compound; symmetry; system; functional; remark; result; observed
trigonal Al2Tl2SSe3; P3m1, no. 156; -2% biaxial strain in the (0001) plane; r²SCAN+SOC; -; volume 22 Å³/atom; -
tetragonal ordered Na0.5Li1.5Se; P-4m2, no. 115; on the lattice of NaLi3Te2; HSEsol; -; computed minimum direct energy gap 2.989 eV; -
trigonal Hf3TiSe5Te3; P3m1, no. 156; at 2 GPa; r²SCAN+rVV10; without LO-TO splitting; top zone-centre optical mode 290 cm-1; -
orthorhombic InGa3Al2Sb6; C222, no. 21; -; r2SCAN meta-GGA; doubtful; electron effective mass m* 0.13 mₑ; -
hexagonal MnGa2Al6; P-62m, no. 189; -; HSE06 hybrid DFT; -; bulk elastic modulus 93 GPa; -
alpha-quartz GeO2; P3121; -1.6% uniaxial strain along [1-100]; GGA-PBEsol; -; "lowest zone-centre optic mode frequency (negative when imaginary) 114.7 cm-1; average electronic part of the relative permittivity 3.226; static refractive index n(0) averaged over directions 1.796"; "unstrained GeO2 (P42/mnm): electronic permittivity 4.4 (along c); unstrained GeO2 (quartz, P3121): refractive index 1.735"
orthorhombic PbBr2 (lead bromide); Pnma, no. 62; on the lattice of PbCl2; GGA-PBEsol; -; "mean nearest-neighbour (NN) spacing 2.959 Å; avg. 1NN shell distance (Br site) 3.008 Å"; -
tetragonal YVSe4; I4_1/a, no. 88; -; GGA-PBEsol; doubtful: the cell is unstable against strain in DFT; "C11 94.71 GPa; C12 55.87 GPa; C13 50.72 GPa; C33 83.49 GPa; C44 11.33 GPa"; -
W3Co; Pm-3n; -; SevenNet-0 (machine-learned potential); -; volume 15 Å³/atom; -
tetragonal Cs2K2Mg4SbAs3; I4mm, no. 107; -1.5% biaxial strain in the (001) plane; PBEsol+D3(BJ); -; volume 28 Å³/atom; -
cubic CoGaGe; F-43m, no. 216; -; r²SCAN+rVV10; -; heat of formation -0.1 eV per atom; -
tetragonal Rb2WOCl5; I4mm, no. 107; +1.5% uniaxial strain along [001]; r2SCAN meta-GGA; -; "N(E) within ~0.2 eV of E_F 0.439 states/eV per atom; E(ε) − E(0) 0.255 meV per atom; uniaxial stress (tension positive) 0.243 GPa"; -
cubic Ba2IrZnO6; Fm-3m, no. 225; -1% biaxial strain in the (001) plane; DFT-LDA; not the ground state; "N(E) within ~0.2 eV of E_F 0.690 states/eV per atom; spin polarisation in the vicinity of the Fermi level 17.46 %; maximum atom-resolved spin moment 0.846 μB"; -
LaPtBiO6; P312; -; r2SCAN meta-GGA; without LO-TO splitting; top zone-centre optical mode 649 cm-1; -
rhombohedral Pb4CdS3Se2; R3m, no. 160; -; MACE-MPA-0 (machine-learned potential); without LO-TO splitting; top zone-centre optical mode 249 cm-1; -
orthorhombic AlB3P2As2; Cmm2, no. 35; -; GGA-PBEsol; -; computed VBM–CBM gap 0.4 eV; -
hexagonal ordered Hf0.5Ti0.5B2; P6/mmm, no. 191; 1 + 1 superlattice; HSEsol+SOC; doubtful: the average over energy may be far from the value at the Fermi level itself, and can even change the other way; N(E) within ~0.4 eV of E_F 0.102 states/eV per atom; -
trigonal Sc2InAl3N6; P3m1, no. 156; on the lattice of Sc2GaAl3N6; HSE06 hybrid DFT; -; computed VBM–CBM gap 2.3 eV; -
YZn2GaAl; Imm2; -; r2SCAN meta-GGA; -; "ρ 5.837 g/cm3; mean nearest-neighbour (NN) spacing 2.583 Å; lattice parameter a 4.054 Å; b 4.072 Å; c 10.90 Å; average of the 16 shortest interatomic distances from the Y site 3.256 Å"; -
cubic PbTiF6; Fm-3m, no. 225; on the lattice of CaTiF6; GGA-PBEsol; without LO-TO splitting; top zone-centre optical mode 726 cm-1; -
orthorhombic IrSbTe; Pca2_1, no. 29; -; optB88-vdW; -; computed minimum direct energy gap 0.972 eV; -
MgC2; C2/m; -; GGA-PBEsol; -; "ρ 2.254 g/cm3; mean nearest-neighbour (NN) spacing 1.575 Å; lattice parameter a 6.538 Å; b 3.404 Å; c 6.640 Å; lattice angle β of the conventional cell 105.5 deg"; MgC2 (tetragonal, P42/mnm): density 2.1 g/cm³
monoclinic Ba2AuIn3; Cm, no. 8; -; r2SCAN meta-GGA; -; electron-phonon resistivity at 300 K 124 uOhm cm; -
Y2PtTe; R3m; -; GGA-PBEsol; -; Debye temperature from elastic constants 230.1 K; -
rhombohedral Hf3Ge3N8; R-3m, no. 166; -; mBEEF; -; heat of formation -0.8 eV per atom; -
tetragonal SrAlLaIn; P4mm, no. 99; -; SCAN+rVV10; -; volume 30 Å³/atom; -
zinc blende cadmium sulfide; -; +0.5% biaxial strain in the (110) plane; HSE06 hybrid DFT; -; computed VBM–CBM gap 1.9 eV; unstrained CdS (sphalerite, F-43m): band gap 2.4 eV
MoMnFeAl; P4mm; +1.2% biaxial strain in the (100) plane; r2SCAN meta-GGA; -; "c 5.846 Å; ρ 7.685 g/cm3; mean nearest-neighbour (NN) spacing 2.515 Å; min. Al–1NN distance 2.542 Å; maximum distance from Al to its first-shell neighbors 2.969 Å; out-of-plane strain ε_⊥ for the (100) orientation -0.790 %"; -
rhombohedral NaMg2Cd2P3; R-3m, no. 166; -; r2SCAN meta-GGA; doubtful; electron effective mass m* 0.11 mₑ; -
orthorhombic ordered TaAs0.5P0.5; Imm2, no. 44; -; HSE06 hybrid DFT; -; computed VBM–CBM gap 0.0 eV; -
tetragonal Ta2Se; P4/nmm, no. 129; -; vdW-DF3-opt1; -; N(E) within ~0.2 eV of E_F 0.646 states/eV per atom; -
Na2AuCuSe2; C2/m; -; DFT-LDA; -; heat of formation -0.5 eV per atom; -